According to DFT-LDA, HfTi₂W₃N₆ (P3m1) has a density of states within about 0.4 eV of the Fermi energy of 0.364 states/eV per atom.
At the MACE-MPA-0 (machine-learned potential) level, ordered Hg₀.₃₇₅Zn₀.₆₂₅S (P3m1) shows a wavenumber of the lowest-lying optical phonon at the Brillouin zone centre (negative if imaginary) of 20.67 cm-1.
According to WC, SrAu₅ (P6/mmm) (+0.75% uniaxial strain along [0001]) has a density of states within about 0.2 eV of the Fermi energy of 0.332 states/eV per atom.
According to DFT (PBEsol), cubic perovskite RbGeI₃ has a V/N of 39.2 A^3/atom. Experimentally, it has a volume of 43.07 Å³/atom (diffraction).
At the DFT (PBE) level, Mg₂AuAg (Fm3̄m) (+3% biaxial strain in the (111) plane) shows a density of states within about 0.2 eV of the Fermi energy of 0.288 states/eV per atom, an average vF of 12.26 10⁵ m/s and an avg. in-plane stress (+ = tension) of 4.032 GPa.
At the PBE+D3(BJ) level, Sn₃SSe₅ (P3m1) (-1.5% uniaxial strain along [0001]) shows a cell length a of 3.814 angstrom, a c lattice constant of 17.63 angstrom, a D_calc of 5.854 g/cm3, an average nearest-neighbor distance ⟨dNN⟩ of 2.698 angstrom, a distance from selenium to the closest atom in its first coordination shell of 2.714 angstrom and a distance from Se to its farthest first-shell neighbor of 2.721 angstrom.
According to DFT (PBE), LiTlSnAs₂ (P4̄m2) has a D_calc of 5.322 g/cm3, an average nearest-neighbor distance ⟨dNN⟩ of 2.804 angstrom, a cell length a of 4.393 angstrom, a c lattice constant of 7.759 angstrom and an average distance from the As site to its 4 nearest neighbors of 2.711 angstrom.
At the DFT (PBEsol) level, In6S7 (P21/m) shows a cell length a of 9.059 angstrom, a unit-cell parameter b of 3.878 angstrom, a c lattice constant of 17.06 angstrom, a D_calc of 5.170 g/cm3, an average nearest-neighbor distance ⟨dNN⟩ of 2.599 angstrom and a lattice angle β of the conventional cell of 101.7 degrees. Experimentally, it has a = 9.088 Å (on the paper's own axes).
At the MACE-MPA-0 (machine-learned potential) level, Co10B4CTe (I422) shows a K0 of 238 GPa.
According to DFT-LDA, TiV₂NbO₈ (Pm) (-1.5% uniaxial strain along [001]) has a net magnetization of 0.21 μB per atom.
According to DFT (PBEsol), ordered GaP₀.₄As₀.₄Sb₀.₂ (Cm) (+2% biaxial strain in the (001) plane, other dimensions held) has a strain energy of 8.574 meV atom⁻¹ and an avg. in-plane stress (+ = tension) of 3.063 GPa.
At the MACE-MPA-0 (machine-learned potential) level, InCu₇O₄ (C2/m) shows a K0 of 66 GPa.
According to PET-OMat-S (machine-learned potential), ordered Hf₀.₅Zr₀.₅Cr₂N₃ (P3m1) has a wavenumber of the lowest-lying optical phonon at the Brillouin zone centre (negative if imaginary) of -60.26 cm-1.
At the GW (G₀W₀@PBEsol) level, B₃P₂As (P3m1) shows a computed electronic band gap of 1.66 eV.
According to DFT (PBEsol), VTa₂NbS₈ (Pmmm) (-3% biaxial strain in the (001) plane) has a cell length a of 3.186 angstrom, a unit-cell parameter b of 8.089 angstrom, a c lattice constant of 8.472 angstrom, a D_calc of 5.797 g/cm3, an average nearest-neighbor distance ⟨dNN⟩ of 2.343 angstrom and a distance from sulfur to the closest atom in its first coordination shell of 2.271 angstrom.
According to optB86b-vdW, an ultrathin sheet of ordered In₀.₅Ga₀.₅Se (+1.5% biaxial strain in its plane) (remark: doubtful) has an EA of 4.67 eV.